First-principles data

MgO [R-3m, No. 166], +1% biaxial strain in the (0001) plane | PBEsol | εzz (z normal to the (0001) plane): -0.268 %
HgSb3 [I4/mmm], on the lattice of HgBi3 | PBE | average Fermi velocity: 9.099 10⁵ m/s
SrBaCl4 [P4/mmm, No. 123] | PBEsol | low-frequency dielectric constant: 7.8
Zn4SeSTe2 [P2/m, No. 10] | MACE-MPA-0 (machine-learned potential) | E_form: -0.30 eV atom⁻¹
orthorhombic As, +3% uniaxial strain along [001] | LDA | volume per atom: 21.5 Å^3/atom; vs lab value: unstrained As (Cmce): volume = 22.43 Å³/atom (diffraction)
GeSi2N4 [Pm, No. 6], +1.5% uniaxial strain along [100] | GFN1-xTB (tight binding) | CBM effective mass: 0.87 mₑ
NiRu5 [P-6m2, No. 187] | optB88-vdW | theoretical electronic band gap: 0.00 eV
CdMnSeTe [R3m], +2% uniaxial strain along [0001], other dimensions held | SCAN (remark: not the ground state) | theoretical electronic band gap: 0.68 eV
Mn3NiN [P-4m2] | PBEsol | unit cell dimension a: 3.750 Å | unit-cell edge length c: 3.721 Å | density: 7.538 g/cm^3 | average nearest-neighbor distance ⟨dNN⟩: 2.007 Å | shortest bond length from Mn to its first coordination sphere: 1.860 Å | first-shell Mn bond distance (max.): 1.879 Å
SnGeSi2O8 [P3, No. 143], at 2 GPa | PBEsol (remark: doubtful) | harmonic average of the effective mass of holes over crystal directions: 2.425 mₑ
VWNbSi6 [Fmm2, No. 42] | MACE-MPA-0 (machine-learned potential) | E_form: -0.41 eV atom⁻¹
KLaRu2O6 [I-42m] | r²SCAN | theoretical electronic band gap: 0.00 eV
AlGa2PAs2 [P3m1, No. 156], +1.5% biaxial strain in the (11-20) plane | r²SCAN (remark: without LO-TO splitting) | highest-frequency Γ mode without LO–TO splitting: 408 cm⁻¹
Sc2AlGaN4 [P-1], P-1 order with 80% unlike pairs | AM05 | volume per atom: 10.2 Å^3/atom
D03 Mn3Si | PBE (remark: doubtful) | electronic DOS in a window of about ±0.2 eV centered on the Fermi energy: 0.801 states/eV per atom | average Fermi velocity: 1.886 10⁵ m/s | degree of spin polarisation around EF: 85.87 % | largest single-site spin moment (m_max): 2.390 μ_B; vs lab value: ordered moment = 0.2 μB (Heusler type, for Mn, Mn II site, approximate)
AlNbTiC [P-3m1, No. 164], +2.4% uniaxial strain along [1-100], other dimensions held | PBE (remark: doubtful: the k-mesh, or the interpolation on it, may be too coarse) | electronic DOS in a window of about ±0.2 eV centered on the Fermi energy: 0.327 states/eV per atom
AlInCdO4, sheet | HSE06@PBE (remark: doubtful) | ionization potential (IP): 6.09 eV
CuLi2As [Fm-3m, No. 225], on the lattice of Li2NaAs | SevenNet-0 (machine-learned potential) (remark: without LO-TO splitting) | highest-frequency Γ mode without LO–TO splitting: 265 cm⁻¹
Nb5MoN6 [P-6m2], -1.6% biaxial strain in the (0001) plane | PBEsol | unit cell dimension a: 2.879 Å | unit-cell edge length c: 17.17 Å | density: 8.686 g/cm^3 | average nearest-neighbor distance ⟨dNN⟩: 2.187 Å | shortest bond length from N to its first coordination sphere: 2.162 Å | first-shell N bond distance (max.): 2.204 Å
FeTa2Sc [P4/mmm, No. 123] | PBE | magnetization M: 0.22 μB per atom
AlInGaScO6 [Cm, No. 8], +0.8% uniaxial strain along [010] | PET-MAD-S 1.6 (machine-learned potential) | volume per atom: 11.8 Å^3/atom
NbNaSe2 [P6_3/mmc, No. 194], +2.4% biaxial strain in the (0001) plane | PBEsol (remark: without LO-TO splitting) | highest-frequency Γ mode without LO–TO splitting: 304 cm⁻¹
WMo3S8 [Imm2, No. 44] | LDA | harmonic average of the effective mass of holes over crystal directions: 0.735 mₑ
MgSnSSe [Pmm2] | PBE | theoretical electronic band gap: 0.00 eV